| Compound | Space group | Case | expt. | Theory | Remark | Result |
|---|---|---|---|---|---|---|
| RhRu2 | P-3m1, trigonal | - | - | SevenNet-l3i5 (machine-learned potential) | - | volume 14 Å³/atom |
| EuGe7Rh3 | R-3c, rhombohedral | - | a = 7.892, c = 20.718 Å (single crystal, single-crystal X-ray diffraction) | PBE+U | - | lattice constant a 7.986 Å; lattice constant c 21.01 Å |
| CRe2SiY | Cmcm, orthorhombic | under biaxial strain of +2% in the (001) plane, other dimensions fixed | - | PBE | doubtful | E(ε) − E(0) 16.09 meV per atom |
| PbSn | Pmma, orthorhombic | - | - | WC | - | volume 39 Å³/atom |
| Sb4SeTe5 | R-3m, rhombohedral | - | - | PET-OMat-S+D3(BJ) (machine-learned potential) | - | G_VRH 19.41 GPa; Hill Young's modulus EH 49.29 GPa; νH 0.270 |
| Cu4SbAs | P4mm | - | - | LAK | - | near-Fermi-level density of states (DOS, window half-width ≈ 0.2 eV) 0.321 states/eV per atom |
| CdSSe4Zn4 | Imm2, orthorhombic | - | - | SevenNet-l3i5+D3(BJ) (machine-learned potential) | - | volume 23 Å³/atom |
| S4VW | P-6m2, hexagonal | - | - | PBE+D3(BJ) | - | formation energy from the elements -1.0 eV atom⁻¹ |
| KNbO2S | P4mm, tetragonal | biaxially strained by +4.5% in the (001) plane | - | MACE-MPA-0 (machine-learned potential) | - | E(ε) − E(0) 43.88 meV per atom; average in-plane stress (σxx + σyy)/2 (tensile > 0) 7.845 GPa |
| InGaSe2 | I4/mcm | - | - | PBE | - | calculated minimum direct energy gap 0.471 eV |
| Bi2O6Zn | P42/mnm, tetragonal | biaxially strained by +1% in the (001) plane | unstrained Bi2O6Zn (P42/mnm): optical gap = 1.7 eV (diffuse reflectance) | LDA | - | calculated band gap 0.0 eV |
| ferroelectric LiTaO3 | R3c | started as R3c | - | PBEsol | doubtful: it includes the strain energy of another functional's geometry | energy relative to the C2/c phase -56.26 meV per atom |
| PtS2 | P-3m1 | - | PtS2 (P-3m1): highest zone-centre phonon = 343 cm⁻¹ (film, Raman) | PBE+D3(BJ) | without LO-TO splitting | highest phonon wavenumber at q = 0 (without LO–TO splitting) 332 cm-1 |
| GeMoS8Y2 | I-4m2, tetragonal | - | - | PET-OMat-S (machine-learned potential) | - | minimum optical phonon frequency ω_min at the Γ point (imaginary modes negative) -47.63 cm-1 |
| Hf3N7Zr4 | C2/m, monoclinic | biaxially strained by +3% in the (100) plane | - | PBE | - | maximum first-shell bond length around nitrogen 2.379 Å; out-of-plane strain ε⊥ for the (100) orientation -2.208 % |
| AlGaNSb | R3m, rhombohedral | - | - | PBE | - | density 4.917 g/cm³; mean nearest-neighbour (NN) spacing 2.136 Å; lattice constant a 3.708 Å; lattice constant c 19.78 Å; average of the 4 shortest interatomic distances from the N site 2.110 Å |
| AuCuCd2Si2 | F222 | - | - | PBEsol | - | density 8.774 g/cm³; mean nearest-neighbour (NN) spacing 2.652 Å; lattice constant a 5.291 Å; cell parameter along the b axis 8.180 Å; lattice constant c 9.471 Å; average of the 13 shortest interatomic distances from the Cd site 2.993 Å |
| TaPtAl2 | Pmc21 | +1% uniaxial strain along [001] | - | PBEsol | - | calculated band gap 0.0 eV |
| CoRu3Si4 | Pm, monoclinic | at a pressure of 4 GPa | - | PBE | - | lattice constant a 5.661 Å; cell parameter along the b axis 2.932 Å; lattice constant c 6.258 Å; density 7.586 g/cm³; mean nearest-neighbour (NN) spacing 2.386 Å; minimum first-shell coordination distance d_min of Si 2.338 Å |
| Al2O6TiY | P4/mmm, tetragonal | - | - | MACE-MPA-0 (machine-learned potential) | - | G_VRH 105.8 GPa; Hill Young's modulus EH 271.1 GPa; elastic tensor component C11 389.9 GPa; elastic tensor component C12 120.4 GPa; elastic tensor component C13 117.9 GPa; elastic tensor component C33 367.1 GPa |
| HfN2Nb | P-6m2, hexagonal | at a pressure of 10 GPa | - | PBEsol | - | volume 11 Å³/atom |
| NaH2AlCO5 | Imma | - | volume = 9.84 Å³/atom (diffraction) | MACE-MPA-0 (machine-learned potential) | - | volume 10 Å³/atom |
| N6Nb4TaZr | C2/m, monoclinic | at a pressure of 7.5 GPa | - | r2SCAN | - | lattice constant a 16.17 Å; cell parameter along the b axis 3.109 Å; lattice constant c 5.393 Å; density 9.392 g/cm³; mean nearest-neighbour (NN) spacing 2.180 Å; minimum first-shell coordination distance d_min of Nb 2.160 Å |
| SnGeSe2 | Cm | - | - | GW (G₀W₀@PBE) | doubtful: the gap is so narrow that the bands may be crossed or inverted | calculated minimum direct energy gap 0.045 eV |
| Na | P63/mmc | - | Na (Im-3m): bulk modulus = 6.8 GPa (isothermal) | PBEsol | - | bulk modulus K 8 GPa |
| indium(II) selenide | - | two-dimensional (2D) nanosheet | - | r2SCAN | - | formation energy from the elements -0.7 eV atom⁻¹ |
| lanthanum yttriate | P3m1, trigonal | - | - | PBEsol | - | calculated minimum direct energy gap 4.345 eV |
| CoFe | P-6m2, hexagonal | -1% [0001] uniaxial strain | unstrained CoFe (Pm-3m): volume = 11.66 Å³/atom (diffraction) | PET-OMAD-S (machine-learned potential) | - | volume 10 Å³/atom |
| Bi2RuAlO6 | P4/mmm | at 8 GPa | - | r2SCAN | - | net magnetization 0.1 μ_B/atom |
| semi-Heusler copper manganese antimonide | - | - | - | optB86b-vdW | not the ground state | net magnetization 1.4 μ_B/atom |
| O10PdPtTe4 | P-1, triclinic | - | - | HSE06@PBE | - | calculated minimum direct energy gap 1.952 eV |
| AlN2Sc | P3m1, trigonal | - | - | PBEsol | - | lattice constant a 3.327 Å; lattice constant c 5.118 Å; density 3.383 g/cm³; mean nearest-neighbour (NN) spacing 1.940 Å; minimum first-shell coordination distance d_min of N 1.882 Å; maximum first-shell bond length around nitrogen 2.147 Å |